Simulation summary

| Formula | Symmetry | System | Functional | Remark | Formation enthalpy [eV/atom] | experimental value |
|---|---|---|---|---|---|---|
| Ti4SiC2S | P-6m2 | - | HSE06 hybrid DFT | doubtful: it includes the strain energy of another functional's geometry | -1.16 | - |
| scheelite-type LuVO$_4$ | - | - | DFT (PBEsol) | - | -3.02 | - |
| ordered In$_{0.5}$Al$_{0.5}$S | C2/m, no. 12 | - | SevenNet-0 (machine-learned potential) | - | -0.81 | - |
| Ag8Cu | P-1 | - | HSE06 hybrid DFT | doubtful: it includes the strain energy of another functional's geometry | 0.03 | - |
| LaScO$_2$Se | Cmcm, no. 63 | - | DFT (PBEsol) | - | -3.06 | - |
| Ti$_2$Mo$_5$CrN$_8$ | P3m1, no. 156 | - | r2SCAN meta-GGA | - | -0.77 | - |
| Mn$_2$GeI$_6$ | P$\bar{3}$1m, no. 162 | - | r2SCAN meta-GGA | not the ground state; doubtful: it includes the strain energy of another functional's geometry | -0.82 | - |
| NbPd$_4$ | I4/m, no. 87 | - | SevenNet-l3i5 (machine-learned potential) | - | -0.40 | - |
| Al$_5$NP$_3$As | Imm2, no. 44 | - | DFT-LDA | doubtful: it includes the strain energy of another functional's geometry | -0.66 | - |
| ordered HfS$_{1.5}$Se$_{0.5}$ | P2$_1$/m, no. 11 | - | r2SCAN+D3(BJ) | - | -1.81 | - |
| Mg$_8$Bi | I4/mmm, no. 139 | - | DFT (PBEsol) | - | -0.05 | - |
| Ta3MoW2Al2 | I4mm | - | OFR2 | - | -0.07 | - |
| RaCoN$_3$ | C2/m, no. 12 | - | DFT (PBEsol) | - | -0.38 | - |
| Ag$_3$Br$_4$Cl | Cm, no. 8 | - | TM | doubtful: it includes the strain energy of another functional's geometry | -0.40 | - |
| AgLiMnAsTe$_4$ | I$\bar{4}$, no. 82 | - | optB86b-vdW | doubtful: it includes the strain energy of another functional's geometry | -0.11 | - |
| SnWS$_3$Se | C2/m, no. 12 | - | r2SCAN+D3(BJ) | - | -0.37 | - |
| CsO4Br | I41/amd | - | MACE-MPA-0 (machine-learned potential) | - | -0.62 | - |
| ordered Sn$_{0.8}$Ge$_{0.2}$Se$_2$ | C2/m, no. 12 | freestanding sheet, 1-layer-thick film | rVV10 | - | -0.15 | - |
| Sr$_4$Pd$_2$Au | R$\bar{3}$m, no. 166 | - | PET-OMAD-S (machine-learned potential) | - | -0.49 | - |
| ordered In$_{0.25}$Ga$_{0.75}$Te$_{0.25}$Se$_{0.75}$ | Cm, no. 8 | freestanding sheet, 1-layer-thick film | MACE-MPA-0+D3(BJ) (machine-learned potential) | - | -0.42 | - |
| Ga$_7$Te$_{10}$ | R32, no. 155 | - | r2SCAN meta-GGA | - | -0.41 | formation enthalpy = -958 kJ/mol (relying on a tabulated enthalpy of Ga₂Te₃, at 298 K, by the electromotive force method) |
| Ba$_4$GaGe$_7$ | P$\bar{6}$m2, no. 187 | - | r2SCAN meta-GGA | - | -0.55 | - |
| NbPt$_2$ | I4/mmm, no. 139 | - | r2SCAN meta-GGA | - | -0.75 | - |
| BaMgH$_4$ | Cmcm, no. 63 | - | PBEsol+D3(BJ) | doubtful: it includes the strain energy of another functional's geometry | -0.47 | - |
| Y$_2$LuScS$_6$ | C2/m, no. 12 | - | PET-OMat-S (machine-learned potential) | - | -2.04 | - |
| LaScNiS$_3$ | P2$_1$/m, no. 11 | - | r2SCAN meta-GGA | - | -1.94 | - |
| C$_{16}$N$_8$H$_{48}$Br$_3$Cl | P1, no. 1 | - | DFT-LDA | doubtful: it includes the strain energy of another functional's geometry | -0.47 | - |
| CaRu$_2$O$_6$ | P$\bar{3}$1m, no. 162 | - | SOGGA | doubtful: it includes the strain energy of another functional's geometry | -1.48 | - |
| Pd$_8$Si$_2$P | C2/m, no. 12 | - | r2SCAN meta-GGA | - | -0.58 | - |
| CaScHf$_2$N$_4$ | Imma, no. 74 | - | r2SCAN meta-GGA | - | -1.94 | - |
| Sc$_3$As$_2$S | Immm, no. 71 | - | AM05 | doubtful: it includes the strain energy of another functional's geometry | -1.65 | - |
| InTaO$_3$ | C2/m, no. 12 | - | MS1 | doubtful: it includes the strain energy of another functional's geometry | -2.23 | - |